First-principles data

Q: What does optB88-vdW give for HfNbCr₂Mo₄ (P4/mmm) (+2% uniaxial strain along [001]) (remark: doubtful: the average over energy may be far from the value at the Fermi level itself, and can even change the other way)?
A: The density of states within about 0.2 eV of the Fermi level is 0.750 states/eV per atom.

Q: What does DFT (PBEsol) give for Ba₂ZrTaO₆ (P4/mmm) (-2% uniaxial strain along [100])?
A: The volume is 14 Å³/atom.

Q: What does PET-OMat-S (machine-learned potential) give for Rb₄MoS₄ (P4̄3m)?
A: The shear modulus (Hill average) is 7.23 GPa, the Young's modulus (Hill average) is 18.29 GPa, the elastic constant C11 is 24.21 GPa, the elastic constant C12 is 7.30 GPa, the elastic constant C44 is 6.51 GPa and the Poisson's ratio (Hill average) is 0.265.

Task: estimate the DFT (r2SCAN) result for W₃MoO₁₂ (I4mm) (remark: doubtful).
Answer: mean electron mass 0.27 m_e

Q: What does DFT-LDA give for LuZn₃PAs₂ (P6̄m2) (-1% uniaxial strain along [0001])?
A: The calculated band gap is 0.6 eV.

Q: What does DFT (PBEsol) give for In5Sn (C2/m) (+1.5% biaxial strain in the (010) plane)?
A: The density of states within about 0.2 eV of the Fermi level is 0.485 states/eV per atom, the energy relative to the unstrained cell is 1.615 meV/atom and the mean in-plane stress, positive in tension is 0.451 GPa.

Task: estimate the DFT (PBEsol) result for CoNi7Al8 (Pmmm) (-0.5% biaxial strain in the (001) plane).
Answer: net moment 0.0 μB/atom

Q: What does DFT (PBEsol) give for Ga₆SbBi₅ (Cm) (-4.5% uniaxial strain along [010], other dimensions held) (remark: doubtful)?
A: The energy relative to the unstrained cell is 16.73 meV/atom.

Q: What does DFT (PBEsol) give for cubic LaAlO3 (Pm-3m)?
A: The energy of formation is -3.4 eV/atom.
In the lab, La2Al2O6 (R-3c) shows a formation enthalpy of -3588 kJ/mol (298 K).

Q: What does DFT (PBEsol) give for MgZn₂O₃ (P3m1)?
A: The mean electron mass is 0.22 m_e.

Q: What does PET-OMat-S (machine-learned potential) give for W4Mo (R-3m)?
A: The volume is 16 Å³/atom.

Q: What does GW (G0W0@PBE) give for CaTiO3 (P4mm)?
A: The calculated band gap is 4.0 eV.
When CaTiO3 (Pnma) is measured, the band gap is 3.6 eV (approximate).

Task: estimate the SCAN result for K₂Sr₃La₂O₇ (Immm) (+2.4% uniaxial strain along [100]).
Answer: calculated band gap 2.6 eV

Task: estimate the DFT-LDA result for Fe2Pt3 (R-3m) (no spin) (remark: doubtful).
Answer: density of states within about 0.4 eV of the Fermi level 1.470 states/eV per atom and energy relative to the ferromagnetic start -0.01 meV per Fe atom

Task: estimate the DFT (PBEsol) result for CSi₇ (P4̄3m) (remark: doubtful).
Answer: density of states within about 0.2 eV of the Fermi level 0.057 states/eV per atom

Task: estimate the GFN1-xTB (tight binding) result for HfTi3O8 (Immm) (+2.4% biaxial strain in the (001) plane).
Answer: hole mass (harmonic mean over directions) 0.817 m_e, energy relative to the unstrained cell 11.98 meV/atom and mean in-plane stress, positive in tension 7.751 GPa

Task: estimate the rSCAN result for Li₂NbSe₂ (P4̄m2) (+1.6% biaxial strain in the (001) plane).
Answer: volume 21 Å³/atom

Task: estimate the DFT (PBEsol) result for NiMn (R3̄m) (remark: doubtful).
Answer: volume 10 Å³/atom
In experiments on NiMn (P4/mmm), the volume is 11.89 Å³/atom (diffraction).

Task: estimate the PET-OMAD-S (machine-learned potential) result for rock-salt magnesium sulphide.
Answer: shear modulus (Hill average) 54.18 GPa, Young's modulus (Hill average) 129.7 GPa, elastic constant C11 144.8 GPa, elastic constant C12 34.62 GPa, elastic constant C44 53.58 GPa and Poisson's ratio (Hill average) 0.197

Q: What does RPBE+D3 give for Li2LaCd (Fm-3m)?
A: The density of states within about 0.2 eV of the Fermi level is 1.169 states/eV per atom, the mean Fermi velocity is 2.610 10⁵ m/s, the shear modulus (Hill average) is 11.95 GPa, the Young's modulus (Hill average) is 31.52 GPa, the elastic constant C11 is 40.72 GPa and the elastic constant C12 is 23.08 GPa.

Task: estimate the MACE-MPA-0 (machine-learned potential) result for Co₃Pd (C2/m) (+1.5% biaxial strain in the (001) plane).
Answer: volume 12 Å³/atom

Q: What does DFT (PBE) give for Ta₅Nb (Pmm2)?
A: The density of states within about 0.2 eV of the Fermi level is 0.992 states/eV per atom.

Task: estimate the DFT (PBEsol) result for CoNi3Al4 (P4/mmm) (+1.5% biaxial strain in the (001) plane).
Answer: lattice constant a 4.099 Å, lattice constant c 5.595 Å, density 6.056 g/cm³, mean distance to the nearest neighbour 2.479 Å, shortest distance from Co to its first shell of neighbours 2.476 Å and longest distance from Co to its first shell of neighbours 2.476 Å

Task: estimate the DFT (PBEsol) result for a nanosheet of Sb₄S₃SeTe₂ (-1.2% uniaxial strain in its plane, at right angles to a shortest lattice vector).
Answer: lattice constant a 4.028 Å, lattice constant b 6.857 Å, mean distance to the nearest neighbour 2.760 Å, height between the outermost atoms 6.974 Å, shortest distance from S to its first shell of neighbours 2.646 Å and longest distance from S to its first shell of neighbours 2.999 Å

Task: estimate the DFT (PBEsol) result for GePbCSn (Pmm2) (remark: doubtful: it relaxed to a cell whose proportions differ from the given one's by over 8%).
Answer: density of states within about 0.2 eV of the Fermi level 0.344 states/eV per atom and mean Fermi velocity 6.413 10⁵ m/s

Q: What does DFT (r2SCAN) give for Ga6PAs5 (Cm) (on the lattice of In6PAs5)?
A: The calculated band gap is 0.0 eV.

Q: What does r2SCAN+D3(BJ) give for CdIn₂SnO₆ (P6̄m2) (remark: doubtful: it includes the strain energy of another functional's geometry)?
A: The energy of formation is -1.5 eV/atom.

Q: What does TPSS give for SnSSe (R3m)?
A: The density of states within about 0.2 eV of the Fermi level is 0.310 states/eV per atom and the mean Fermi velocity is 5.538 10⁵ m/s.

Task: estimate the GW (G0W0@LDA) result for w-boron nitride (P6₃mc) (+1% uniaxial strain along [0001]).
Answer: calculated smallest direct gap 10.34 eV
Measurements on BN (hexagonal (layered), P63/mmc) find a smallest direct gap of 6.42 eV (film, 300 K, photocurrent excitation spectroscopy).

Q: What does DFT (PBE) give for cadmium chromium sulfide thiospinel (-1% biaxial strain in the (001) plane)?
A: The largest spin moment on one atom is 2.710 μB, the energy relative to the unstrained cell is 1.197 meV/atom and the mean in-plane stress, positive in tension is -0.984 GPa.
As measured, unstrained CdCr2S4 (normal cubic spinel, Fd-3m) has an ordered moment of 3 μB (single crystal, for Cr, 2 K, SQUID magnetometry).

Q: What does PBE+D3(BJ) give for Sn₂SeTe₃ (P3m1)?
A: The volume is 29 Å³/atom.

Task: estimate the rigid-ion Morse (force field) result for cubic BTO (+1% uniaxial strain along [110]) (remark: without LO-TO splitting).
Answer: top optical phonon 643 cm-1
Experimentally, unstrained BaTiO3 (P4mm) has a highest zone-centre phonon of 515 cm⁻¹ (single crystal, Raman).